First-principles data

| compound | symmetry | case | functional | remark | average volume per atom [Å^3/atom] | experimental value |
|---|---|---|---|---|---|---|
| NaMgVO4 | Cmcm, orthorhombic | - | PBEsol | - | 12 | - |
| AgTlS | Pnma | - | SevenNet-l3i5 (machine-learned potential) | doubtful: it relaxed to a cell whose proportions differ from the given one's by over 8% | 25 | - |
| Ag2TaAsO6 | P-1 | - | r²SCAN | - | 14 | - |
| Ba2STe | P4/mmm | - | MS0 | - | 39 | - |
| Y2SH4 | R-3m | - | r2SCAN+D3(BJ) | - | 12 | - |
| SiC | P42/mnm, tetragonal | uniaxially strained by -3% along [100] | GFN1-xTB (tight binding) | - | 12 | unstrained SiC (27-layer polytype, R3m): volume 10.34 Å³/atom (diffraction) |
| Al3BN4 | P-43m, cubic | P = 1.5 GPa | r2SCAN+D4 | - | 9 | - |
| ferroelectric LiNbO3 | R3c | +1% biaxial strain in the (11-20) plane | WC | - | 11 | unstrained LiNbO3 (R3c): volume 10.62 Å³/atom (293 K, diffraction) |
| MgC2 | C2/m, monoclinic | - | LDA | - | 11 | - |
| ordered Al1.5In0.5S3 | R3, rhombohedral | - | MS1 | - | 18 | - |
| PtIn | P63/mmc, hexagonal | - | LDA | - | 19 | - |
| CdHg5S2Se4 | P1, triclinic | under biaxial strain of -1% in the (001) plane | r2SCAN+D3(BJ) | - | 28 | - |
| perovskite Ti3AlC | - | under biaxial strain of -1.2% in the (001) plane | TPSS | - | 14 | - |
| NbPtS3Se | Pm | - | GFN1-xTB (tight binding) | doubtful: it relaxed to a cell whose proportions differ from the given one's by over 8% | 17 | - |
| YTe2 | P4/nmm, tetragonal | - | HSE06 | - | 29 | - |
| RbCs4AuP2 | R-3m, rhombohedral | - | PET-MAD-S 1.6+D3(BJ) (machine-learned potential) | - | 36 | - |
| VS | Pnma, orthorhombic | under biaxial strain of -1% in the (001) plane | CHGNet 0.3.0 (machine-learned potential) | - | 13 | unstrained VS (Pnma): volume 14.11 Å³/atom (diffraction) |
| Pt2Cu5Ni | I4/mmm | +1% biaxial strain in the (100) plane | r2SCAN+SOC | - | 12 | - |
| Zn2SiO4 phase III | - | - | N12 | - | 12 | Zn2SiO4 (R-3): volume 12.52 Å³/atom (diffraction) |
| TaIrCu2 | I4/mmm, tetragonal | - | r²SCAN | - | 14 | - |
| Y3SbTe2 | P-3m1 | - | rMS-RPBEl | - | 30 | - |
| MnPtNi4 | P2/m, monoclinic | - | PBEsol | - | 12 | - |
| Zn2TiO4 | Fd-3m, cubic | - | PET-MAD-S 1.6 (machine-learned potential) | - | 11 | Zn2TiO4 (P4322): volume 10.81 Å³/atom (diffraction) |
| BaCa2O3 | Immm, orthorhombic | - | HSE06 | - | 17 | - |
| TiTa2Si2C5 | P3m1, trigonal | - | LDA | - | 12 | - |
| Mg3VO4 | P2/c, monoclinic | - | PET-OMat-S (machine-learned potential) | - | 10 | - |
| SbScS2Te | Cm, monoclinic | - | rVV10 | - | 27 | - |
| Hg3BiClI2 | Pm, monoclinic | - | r²SCAN | - | 38 | - |
| Pt6GaSb | Fm-3m | - | PET-OMat-S (machine-learned potential) | - | 16 | - |
| Ag2CdGeSe3S | Cm, monoclinic | - | r²SCAN | - | 26 | - |
| GaAl7N8 | Cmmm | -2% biaxial strain in the (001) plane | PBEsol | - | 8 | - |
| Al5N4As | I-4m2, tetragonal | - | HSE06 | - | 12 | - |